First-principles data

orthorhombic Hf3NiPt2 [Pnma, No. 62] was studied in r²SCAN, where its modulus of elasticity in shear equals 50 GPa and its Young modulus equals 137 GPa. Cs2InGaF6 [Fm-3m] was studied in r²SCAN+rVV10, where its B0 equals 46 GPa. Within r²SCAN, cubic Y4Au3ZnPb4 [P-43m, No. 215] is found to have a ΔEf of -0.7 eV/atom. Within r²SCAN, the (112) face of orthorhombic Li2Nd2Ge3 [Cmcm, No. 63] is found to have a surface formation energy of 1.0 J/m². orthorhombic LaTh3Al8 [Cmcm, No. 63] was studied in r²SCAN, where its crystal density equals 6.31 g cm⁻³, its cohesive energy Ec equals 4.67 eV/atom and its total density of states (TDOS) at EF equals 0.468 per eV per atom. Within r²SCAN, tetragonal Ti3Ni2Pt6Cu [P4/mmm, No. 123] is found to have a crystal density of 14.74 g cm⁻³, an energy relative to the most stable decomposition products of 54 meV/atom, a cohesive energy Ec of 5.88 eV/atom and a total density of states (TDOS) at EF of 0.68 per eV per atom. Cs2Sn(IO3)6 [R-3] was studied in r²SCAN, where its self-trapped hole level depth equals 2.16 eV and its STH binding energy equals 0.62 eV. Within r²SCAN+rVV10, rhombohedral AuNb2S4 [R-3m, No. 166] is found to have a B0 of 66 GPa. tetragonal BaSrTh2Sc4Pt2Ge2N2 [P4/nmm, No. 129] was studied in r²SCAN, where its volume per atom equals 22 Å³/atom. Within NEVPT2, LiNbO3-type zinc metatitanate is found to have a Ni²⁺ ³A_2 → ³T_2 transition energy of 1.09 eV, an E(³T_1(F)) of Ni²⁺ of 1.84 eV and an E(³T_1(P)) of Ni²⁺ of 3.42 eV. A neutral missing oxygen atom (V_O) in monoclinic Dy5Os2O12 [C2/m, No. 12] was studied in r²SCAN (remark: 4f moments left out), where its change in total supercell magnetisation on introducing a vacancy equals 0.00 μB. Within r²SCAN+U, ZnNiSi2O6 [C2/c] is found to have a volume per atom of 11 Å³/atom. The (0001) face of trigonal Ti3Ge2N2 [P-3m1, No. 164] was studied in r²SCAN, where its electron work function equals 5.5 eV. cubic SiC (silicon carbide) [Pm-3n, No. 223] was studied in G0W0@r²SCAN, where its calculated G₀W₀ quasiparticle band gap equals 3.10 eV. In the lab, SiC (4H, P63mc) shows a band gap of 3.23 eV (approximate). tetragonal ordered Mg0.75Zn0.25Te [I-42m, No. 121] was studied in HSE06, where its ΔEf equals -0.9 eV/atom. Within r²SCAN, cubic Fe2NiGa [F-43m, No. 216] is found to have a largest site-resolved magnetic moment of 2.86 μB, a saturation magnetisation μ_0M_s of 1.32 T, a modulus of the electron spin polarization P(EF) of 11 % and a min(E_non-FM) − EFM of 100.9 meV per magnetic atom. Experimentally, it has a saturation moment per atom of 1.222 μB (inverse Heusler, Hg2CuTi type, SQUID magnetometry).